We ran TM on MoPd2 in Immm and found that its volume is 14.7 Å³ per atom.
When NiSnSb in #31 is calculated with DFT-LDA, the volume is 19.9 Å³ per atom.
We ran MACE-MPA-0 (machine-learned potential) on B4NP3 in P3m1 and found that its volume is 10.4 Å³ per atom.
When MgAs2P2 in P21/c is calculated with TPSS, the volume is 21.8 Å³ per atom.
We ran DFT-LDA on Ag2Ga2SeSTe2 in C2 (+0.5% biaxial strain in the (001) plane) and found that its volume is 25.3 Å³ per atom.
We ran GGA-PBEsol on Si$_2$GeSn in #160 (under an applied pressure of 4 GPa) and found that its volume is 22.7 Å³ per atom.
We ran vdW-DF3-opt1 on Ca$_4$Zn in #139 and found that its volume is 32.8 Å³ per atom.
When CdZn$_3$Se$_3$Te in #25 (uniaxially strained by +2.4% along [010]) is calculated with PET-OMat-S (machine-learned potential), the volume is 26.9 Å³ per atom.
We ran r²SCAN on Ti$_2$GaN in #166 (under an applied pressure of 20 GPa) and found that its volume is 11.7 Å³ per atom.
When ScInAlN$_3$ in #156 (ε$_{biax}$ = +2% in the (0001) plane) is calculated with OFR2, the volume is 11.1 Å³ per atom.
When YBiSbInO$_6$ in #146 (under an applied pressure of 2 GPa) is calculated with r²SCAN, the volume is 15.4 Å³ per atom.
We ran GGA-PBEsol on AgTaCl$_6$ in #148 and found that its volume is 24.1 Å³ per atom.
When Au$_2$Ga$_2$Te$_3$Se in #5 is calculated with r²SCAN+D3(BJ), the volume is 28.2 Å³ per atom.
When Ga$_4$PAs$_3$ in #160 is calculated with PET-MAD-S 1.6 (machine-learned potential), the volume is 22.1 Å³ per atom.
We ran r²SCAN on CdB$_2$O$_4$ in #66 and found that its volume is 9.4 Å³ per atom.
We ran MS-B86bl on V$_3$Ag in #65 and found that its volume is 14.3 Å³ per atom.
We ran MACE-MPA-0 (machine-learned potential) on AgTlTe in #187 and found that its volume is 31.9 Å³ per atom. Experiment gives AgTlTe (Pnma) a volume of 27.44 Å³/atom (diffraction).
When YCrF6 in R-3 (-3% biaxial strain in the (0001) plane) is calculated with PBE0, the volume is 16.1 Å³ per atom.
We ran PET-OMAD-S (machine-learned potential) on SnGe in P63mc (+1% uniaxial strain along [0001]) and found that its volume is 28.7 Å³ per atom.
We ran PET-OMAD-S (machine-learned potential) on Y3Rh2Ag in P4/mmm (-0.75% biaxial strain in the (001) plane) and found that its volume is 20.4 Å³ per atom.
We ran r²SCAN on Cs2SCl6 in Fm-3m and found that its volume is 30.2 Å³ per atom.
When Eu$_2$FeH$_6$ in #225 (ε$_{biax}$ = -0.5% in the (001) plane) is calculated with MACE-MPA-0 (machine-learned potential), the volume is 10.5 Å³ per atom.
We ran vdW-DF-cx on NbPdGe in #139 and found that its volume is 15.8 Å³ per atom.
When EuAgBi in #186 is calculated with r²SCAN, the volume is 28.0 Å³ per atom. Measurements on EuAgBi (P63/mmc) find a volume of 27.94 Å³/atom (diffraction).